Computed values

formula & space group & system & method & remark & top zone-centre optical mode [cm^-1] & experiment \\
\hline
MgZn2S3 & P3m1 & +0.5% biaxial strain in the (0001) plane & PBEsol & without LO-TO splitting & 377 & - \\
Ga$_5$PSb$_4$ & Imm2 & - & r²SCAN & without LO-TO splitting & 343 & - \\
InBrCl$_2$ & P1 & - & PET-OMAD-S+D3(BJ) (machine-learned potential) & without LO-TO splitting & 276 & - \\
RbBaHgSb & F-43m & - & r²SCAN & without LO-TO splitting & 95 & - \\
Rh$_2$Pt & Immm & - & r²SCAN & without LO-TO splitting & 188 & - \\
CaHAs & Pnma & - & PET-MAD-S 1.6 (machine-learned potential) & without LO-TO splitting & 2114 & - \\
Co2SbAsSe2 & P21 & on the lattice of Co2SbAsS2 & PET-MAD-S 1.6 (machine-learned potential) & without LO-TO splitting & 338 & - \\
In5AlAs6 & P3m1 & - & PBEsol & without LO-TO splitting & 344 & - \\
Pb$_4$HgZnTe$_6$ & P3m1 & - & PBEsol & without LO-TO splitting & 163 & - \\
MgCd2ZnSe4 & Amm2 & - & PET-OMat-S (machine-learned potential) & without LO-TO splitting & 280 & - \\
K2Te & Cmcm & - & PBEsol & without LO-TO splitting & 144 & - \\
SrZn4Si3 & P4/mmm & - & PBEsol & without LO-TO splitting & 402 & - \\
CoNiRu$_4$ & P4/mmm & - & PBEsol & without LO-TO splitting & 260 & - \\
ZnTe & P-3m1 & - & rev-vdW-DF2 & without LO-TO splitting & 174 & ZnTe (F-43m): highest zone-centre phonon = 176.8 cm⁻¹ (inelastic neutron scattering at room temperature) \\
Co$_4$PtAl$_5$ & P4/mmm & [110], [001] shear strain component = +3.38% & PBEsol & without LO-TO splitting & 414 & - \\
SrPdCu4 & F-43m & - & PBEsol & without LO-TO splitting & 262 & - \\